We ran HSE06 on Y substituting for Hf (6-fold site) in Ca4Hf4O11 (Pm) (1 in 8) and found that its lattice constant a is 5.585 Å, its lattice constant b is 8.092 Å, its lattice constant c is 5.753 Å, its mean distance from the doped site to its 6 nearest neighbours is 2.232 Å and its change in volume per atom is 1.890 %.

We ran v2-sregTM on Te(Se) in NbS7SeSn3 (P3m1) (on 1 of 4 sublattice sites) and found that its density of states within about 0.4 eV of the Fermi level is 0.198 states/eV per atom.

When the (10-11) surface of Co3Ge2 (R-3m) (12.5 Å film) is calculated with r²SCAN, the net magnetic moment is 0.76 μB per atom.

When Cu(Mg) in C2Mg (P42/mnm) (on 1 of 16 sublattice sites) is calculated with BLYP, the calculated gap between filled and empty levels is 0.455 eV.

We ran HSE12s on Vac(Au)^0 (site 2 of 2) in Au6PdSn (P-6m2) (periodic cell with 24 atoms) and found that its density of states within about 0.4 eV of the Fermi level is 0.257 states/eV per atom.

We ran r²SCAN on LuO4Ta (I41/a) and found that its onset of strong absorption (10 per μm) is 5.225 eV, its reflectance at 589 nm is 13.98 %, its refractive index at 589 nm is 2.194, its extinction coefficient at 589 nm is 0.000, its refractive index at 193 nm is 2.377 and its extinction coefficient at 193 nm is 0.815.

We ran OFR2 on Ni(Al) in delafossite AgAlO2 (R-3m) (on 1 of 7 sublattice sites) and found that its calculated widest gap near the Fermi level is 0.885 eV and its calculated gap between filled and empty levels is 0.000 eV. In experiments on undoped AgAlO2 (3-layer polytype, R-3m), the band gap is 3.2 eV (powder, diffuse reflectance).

When the (100) surface of Rb3O4F (I4/mmm) (4.0 Å film) is calculated with r²SCAN, the work function is 3.70 eV.

We ran r²SCAN+D3(BJ) on Hg(Zn) in PdPt5Zn2 (Pbam) (on 1 of 8 sublattice sites) (remark: doubtful: it includes the strain energy of another functional's geometry) and found that its substitution energy is 1.51 eV.

When Y substituting for Zr in Rb2ZrCl4Br2 (C2/m) (1 in 4) is calculated with PBEsol (remark: doubtful), the net spin moment of the cell is 0.351 μB and the largest spin moment on one atom is 0.048 μB.

We ran PBEsol on Sc(Hf) in HfPdSn (P63mc) (on 1 of 12 sublattice sites) and found that its density of states within about 0.4 eV of the Fermi level is 0.256 states/eV per atom.

We ran PET-OMAD-S+D3(BJ) (machine-learned potential) on S(Sn)^0 (next to 4 S and 2 Se) in ordered SnS0.75SeTe0.25 (Pm) (relative to the pure elements, supercell of 24 atoms) and found that its formation energy is 2.36 eV.

When Ti(Cr) (8-fold site) in BCr5Si3 (P63/mcm) (on 1 of 20 sublattice sites) is calculated with r²SCAN (remark: doubtful), the substitution energy is -0.31 eV.

When Co2GeMn (Fm-3m) is calculated with PBEsol (remark: doubtful: the average over energy may be far from the value at the Fermi level itself, and can even change the other way), the spin polarisation near the Fermi level is 64.71 %.

When Pb(Sb) (site 1 of 2) in Ca8Sb5Te (I-4) (on 1 of 10 sublattice sites) is calculated with BEEF-vdW (remark: doubtful: the average over energy may be far from the value at the Fermi level itself, and can even change the other way), the density of states within about 0.4 eV of the Fermi level is 0.353 states/eV per atom.

When the (11-20) surface of Cr2SbTe6 (P-31m) (10.5 Å film) is calculated with HSE06 (remark: not the ground state), the work function is 5.24 eV.